[PBEsol] LiNbO2 (P63/mmc), at 16 GPa: lattice constant a = 2.834 Å, lattice constant c = 9.945 Å, density = 6.331 g/cm³, mean distance to the nearest neighbour = 2.035 Å, shortest distance from O to its first shell of neighbours = 2.014 Å, longest distance from O to its first shell of neighbours = 2.097 Å [observed: LiNbO2 (P63/mmc) at ambient pressure: a = 2.921, c = 10.459 Å (diffraction)]
[MEAM (force field)] α-Zr (P63/mmc), +1.2% uniaxial strain along [11-20]: energy relative to the unstrained cell = 1.083 meV/atom, uniaxial stress, positive in tension = 1.231 GPa
[mBJ] ZnSiN2 (R-3m): calculated smallest direct gap = 4.077 eV
[PET-OMAD-S (machine-learned potential)] intermetallic Ta2RuPt (I4/mmm): formation energy = -0.47 eV per atom
[PET-OMAD-S (machine-learned potential)] Lu (P63/mmc): shear modulus (Hill average) = 27.16 GPa, Young's modulus (Hill average) = 68.45 GPa, elastic constant C11 = 88.38 GPa, elastic constant C12 = 31.79 GPa, elastic constant C13 = 22.34 GPa, elastic constant C33 = 98.38 GPa [observed: shear modulus = 27.2 GPa (hcp, 300 K), Young's modulus = 68.6 GPa (hcp, 298 K), C11 = 88.06 GPa (hcp, single crystal, 198 K), C12 = 32 GPa (single crystal), C13 = 27.8 GPa (hcp, single crystal, 198 K), C33 = 80.86 GPa (hcp, single crystal, 300 K, adiabatic)]
[PBEsol on HSE06 bands+SOC] wurtzite ZnO, uniaxial [0001] strain of +1.5%: electron mobility at 300 K (mean over directions) = 312.8 cm²/(V s), electron mobility at 300 K (along the stress) = 284.3 cm²/(V s), electron mobility at 300 K (across the stress, on average) = 327.1 cm²/(V s) [observed: unstrained ZnO (zincite, P63mc): electron mobility = 200 cm²/(V s) (lattice mobility)]
[PBEsol] intermetallic Zr2Ag (I4/mmm), -0.75% equibiaxial strain in (001): lattice constant a = 3.193 Å, lattice constant c = 12.06 Å, density = 7.840 g/cm³, mean distance to the nearest neighbour = 2.990 Å, shortest distance from Ag to its first shell of neighbours = 2.990 Å, longest distance from Ag to its first shell of neighbours = 3.193 Å [observed: unstrained Zr2Ag (I4/mmm): a = 3.246, c = 12.004 Å (diffraction)]
[PET-OMAD-S (machine-learned potential)] NaCl-type LaP, pressure: 8 GPa: shear modulus (Hill average) = 20.56 GPa, Young's modulus (Hill average) = 57.46 GPa, elastic constant C11 = 227.5 GPa, elastic constant C12 = 26.50 GPa, elastic constant C44 = 0.41 GPa, Poisson's ratio (Hill average) = 0.398
[r2SCAN] B19 MoIr (Pmma): volume = 14.7 Å³ per atom [observed: volume = 14.64 Å³/atom (diffraction)]
[PBEsol] InBPSb (R3m), +3% equibiaxial strain in (0001): strain normal to the (0001) plane = -1.143 %
[PBEsol] intermetallic WTaCuAl5 (P4/mmm): bulk modulus = 153 GPa
[PBEsol] intermetallic Al2NbRu3 (P4/mmm): resistivity at 300 K = 9.9 μΩ cm
[PBEsol] K4H3Br (Pm-3m): bulk modulus = 15 GPa
[PBEsol] hafnium oxide (HfO2) (I41/amd), using the TiO2 cell parameters: static dielectric constant = 15.1 [observed: unstrained HfO2 (phase not stated): static permittivity = 24]
[HSE06@PBE] lithium antimonide (Li3Sb) (Fm-3m), -1.6% equibiaxial strain in (001): calculated band gap = 1.14 eV [observed: unstrained Li3Sb (β, Fm-3m): band gap = 1.25 eV]
[r2SCAN] wurtzite SiGe, (0001) in-plane biaxial strain of -2.4%, no out-of-plane cell relaxation: mean electron effective mass = 0.26 electron masses
[PET-OMAD-S (machine-learned potential)] intermetallic Li3In2 (R-3m): volume = 18.4 Å³ per atom [observed: volume = 19.18 Å³/atom (diffraction)]
[PBEsol] B2 TiFe: highest zone-centre vibration of the computed cell = 314.7 cm⁻¹, Poisson's ratio (Hill average) = 0.290, longitudinal speed of sound in a polycrystal = 7.064 km/s, transverse speed of sound in a polycrystal = 3.840 km/s, elastic Debye temperature = 551.8 K [observed: Debye temperature = 529 K (CsCl type, Mossbauer lattice temperature from 78-295 K slope, bare Fe atom mass assumed, 57Fe Mossbauer recoil-free fraction)]
[PBE] ferroelectric LiNbO3 (R3c), pressure: 16 GPa: calculated smallest direct gap = 3.793 eV [observed: LiNbO3 (R3c) at ambient pressure: smallest direct gap = 4.3 eV (single crystal, 298 K, direct transition)]
[PET-MAD-S 1.6 (machine-learned potential)] Cu3Au-type ScPt3, +4.5% uniaxial deformation along [001], cell otherwise fixed: lowest optical phonon at the zone centre (negative if imaginary) = 98.72 cm⁻¹
[r2SCAN] hcp Li (P63/mmc), uniaxial [0001] strain of -1.5%: density of states within about 0.2 eV of the Fermi level = 0.454 states/eV per atom, mean Fermi velocity = 8.390 10⁵ m/s, Drude plasma energy (mean over directions) = 6.777 eV, Drude plasma energy (in the basal plane) = 6.710 eV, Drude plasma energy (along c) = 6.909 eV, resistivity times mean free path, ρλ (mean over directions) = 9.748 10⁻¹⁶ Ω m² [observed: unstrained Li (Im-3m): plasma energy = 6.4 eV (Drude fit to optical data), plasma energy = 6.4 eV (by fitting optical data)]
[PBEsol] CaAl2Si2 (P-3m1): elastic constant C33 = 96.94 GPa, elastic constant C44 = 39.42 GPa, Poisson's ratio (Hill average) = 0.237, longitudinal speed of sound in a polycrystal = 7.036 km/s, transverse speed of sound in a polycrystal = 4.130 km/s, elastic Debye temperature = 497.5 K [observed: Debye temperature = 390 K (CaAl2Si2 type, calorimetric, relaxation calorimetry)]
[GLLB-SC] frankdicksonite (BaF2), pressure: 4 GPa: calculated smallest direct gap = 12.83 eV [observed: BaF2 (Fm-3m) at ambient pressure: smallest direct gap = 11.0 eV (far-UV reflectance)]
[PBE] delafossite AgInO2 (R-3m), +3% biaxial strain in the (0001) plane: calculated band gap = 0.15 eV [observed: unstrained AgInO2 (α, delafossite, R-3m): band gap = 1.92 eV]
[SCAN] w-BN: mean electron effective mass = 0.41 electron masses
[LDA] NaSbF6 (Fm-3m): volume = 17.3 Å³ per atom [observed: volume = 17.13 Å³/atom (diffraction)]
[PBE] zinc-blende CdTe (F-43m): shear modulus (Hill average) = 13.82 GPa, Young's modulus (Hill average) = 36.72 GPa, elastic constant C11 = 46.97 GPa, elastic constant C12 = 30.04 GPa, elastic constant C44 = 19.19 GPa [observed: shear modulus = 14.2 GPa, Young's modulus = 37 GPa (zincblende), C11 = 53.5 GPa (300 K), C12 = 37.4 GPa (zinc blende, 298 K), C44 = 20.95 GPa (zincblende)]
[PET-OMat-S (machine-learned potential)] titanium chromium carbide (TiCrC2) (R-3m): formation energy = -0.37 eV per atom
[r2SCAN] ScB2C2 (P4/mbm): volume = 9.1 Å³ per atom
[GW (G0W0@PBEsol)] gallium aluminum nitride (GaAlN2) (R3m), pressure: 4.5 GPa: calculated band gap = 4.30 eV
[MACE-MPA-0 (machine-learned potential)] GeSiO4 (I-4): volume = 16.3 Å³ per atom
[r2SCAN] Nb (Im-3m): density of states within about 0.4 eV of the Fermi level = 1.299 states/eV per atom